When ThCr2Si2-type LaCo2Si2 is calculated with HISS, the volume is 16 Å³/atom. Measurements on it find a volume of 16.27 Å³/atom (diffraction). We ran HSE03 on ScCoIr2B2 in Cccm and found that its volume is 12 Å³/atom. When Au2In in I4/mmm is calculated with DFT (r2SCAN), the volume is 19 Å³/atom. We ran r2SCAN+SOC on Rh2Sn3Pb in Fmm2 and found that its volume is 20 Å³/atom. We ran PET-MAD-S 1.6 (machine-learned potential) on SrYAgSe3 in C2/m and found that its volume is 26 Å³/atom. We ran DFT (r2SCAN) on Cd3Zn2Te5 in R3m and found that its volume is 33 Å³/atom. We ran SevenNet-0+D3(BJ) (machine-learned potential) on MgGeO3 in P2_1/m and found that its volume is 12 Å³/atom. Experimentally, MgGeO3 (C2/c) has a volume of 10.88 Å³/atom (293 K, diffraction). When ZrSe2Br2 in C2/m (-1.2% (001) biaxial strain) is calculated with r2SCAN+D3(BJ), the volume is 27 Å³/atom. When RhPd3Zn4 in P4/mmm is calculated with DFT-LDA, the volume is 13 Å³/atom. When Co3CuAl2 in P4mm (+1.5% (001) biaxial strain) is calculated with hybrid DFT (HSE06), the volume is 13 Å³/atom. When TiZnAl in P-6m2 is calculated with DFT (PBEsol), the volume is 15 Å³/atom. When TiAgF6 in P-1 is calculated with MACE-MPA-0 (machine-learned potential), the volume is 16 Å³/atom. Experimentally, it has a volume of 14.10 Å³/atom (diffraction). When Be2ZnSe3 in Cc is calculated with PBEsol+D3(BJ), the volume is 18 Å³/atom. We ran DFT (r2SCAN) on Mg2SnGeP4 in I-4 and found that its volume is 23 Å³/atom. When CeIr in P6_3/mmc is calculated with hybrid DFT (HSE06), the volume is 22 Å³/atom. We ran GAM on SnPb4SeTe4 in C2/m and found that its volume is 37 Å³/atom. When kesterite Ag2ZnSnTe4 is calculated with B3LYP, the volume is 34 Å³/atom. When CsLaIn2I6 in R3 (-0.8% biaxial strain in the (0001) plane) is calculated with DFT (r2SCAN), the volume is 51 Å³/atom. When ZrRuN in P4/nmm is calculated with MACE-MPA-0 (machine-learned potential), the volume is 13 Å³/atom. We ran PBEsol0 on BaTiPb2O6 in P4mm and found that its volume is 14 Å³/atom. We ran SCAN on Y2Ti2GeSi in P4mm and found that its volume is 21 Å³/atom. We ran DFT (r2SCAN) on SrAuP in Cmcm and found that its volume is 23 Å³/atom. We ran DFT (PBEsol) on Mo2WRu3Ni6 in C2/m and found that its volume is 12 Å³/atom. When LiScSTe in Cc is calculated with DFT (r2SCAN), the volume is 28 Å³/atom.